| compound | space group | case | functional | remark | result | experiment |
|---|---|---|---|---|---|---|
| Al2 As1 Ga1 N2 | P3m1 | +1.5% biaxial strain parallel to (10-10) | LDA | - | electronic density of states near the Fermi level (within about 0.4 eV) 0.142 states/eV per atom | - |
| tetragonal BaTiO3 | P4mm | - | r²SCAN | - | mean atomic volume 12.9 Å^3/atom | volume = 12.86 Å³/atom (diffraction) |
| RhIn2 | Pnma | - | r²SCAN | - | mean atomic volume 19.6 Å^3/atom | - |
| Co1 Pb1 Rh1 Ti1 | F-43m | - | HISS | not the ground state | bulk modulus K 170 GPa | - |